Computed values

Formula  Symmetry  Case  Functional  Remark  Result  lab value
Pt3Mg  Pm-3m  -  HSE06  -  volume 15.0 Å³/atom  Pt3Mg (P4/mmm): volume 14.00 Å³/atom (diffraction)
gahnite (Al₂O₄Zn)  -  -0.75% uniaxial strain along [110]  HSE06  without LO-TO splitting  highest zone-center phonon frequency 787 cm-1  unstrained Al2O4Zn (Fd-3m): highest zone-centre phonon 758 cm⁻¹ (single crystal, Raman)
Cl₆Cs₂S  No. 225  -  PBEsol  -  static dielectric constant 7.6  -
Be₄CsP₃  No. 123  -  PET-OMat-S (machine-learned potential)  -  volume 17.2 Å³/atom  -
As₂Cr  No. 12  -  PBEsol+DMFT  -  calculated band gap 0.00 eV  -
Br₂ClSb  No. 1  -  DD-RSH-CAM+SOC  -  calculated smallest direct gap 4.768 eV  -
ordered W₀.₅Mo₀.₅Pt₂  No. 123  -  PBEsol  -  volume 15.0 Å³/atom  -
Ba₂KO₆Re  No. 225  -  vdW-DF3-opt2  -  lowest optical phonon at the zone centre (negative if imaginary) -156.2 cm⁻¹  -
IrSi₂Ti₂  No. 71  -  r2SCAN  -  density of states within about 0.2 eV of the Fermi level 0.754 states/eV per atom; Drude plasma energy (mean over directions) 3.829 eV; resistivity times mean free path, ρλ (mean over directions) 11.17 10⁻¹⁶ Ω m²  -
Ca₃FeNb₂O₉  No. 164  -  vdW-DF  -  net magnetic moment 0.27 μB/atom  -
HfPd5  Cmmm  -  r2SCAN  -  formation energy -0.65 eV/atom  -
AlInS₄Zn  No. 82  -  PET-OMAD-S (machine-learned potential)  -  lowest optical phonon at the zone centre (negative if imaginary) 92.80 cm⁻¹; mean lattice thermal conductivity at 300 K 8.013 W/(m K); lattice thermal conductivity across the c axis at 300 K 7.828 W/(m K); lattice thermal conductivity along the c axis at 300 K 8.384 W/(m K); mean lattice thermal conductivity at 300 K with a single isotope of each element 8.156 W/(m K)  -
Li2TaBiO6  R3  -  BLYP  -  mean electron effective mass 0.75 m_e  -
AgAl  No. 63  on the lattice of AgSn  PBEsol  -  density of states within about 0.2 eV of the Fermi level 0.373 states/eV per atom; mean Fermi velocity 9.825 10⁵ m/s; Drude plasma energy (mean over directions) 7.328 eV; resistivity times mean free path, ρλ (mean over directions) 10.46 10⁻¹⁶ Ω m²  -
AsCaMgN₃  No. 4  -  DD-RSH-CAM  -  calculated band gap 4.87 eV  -
Sn3GeO8  P-4m2  -  r2SCAN  -  lattice constant a 3.932 Å; lattice constant c 9.947 Å; density 6.011 g/cm³; mean distance to the nearest neighbour 1.980 Å  -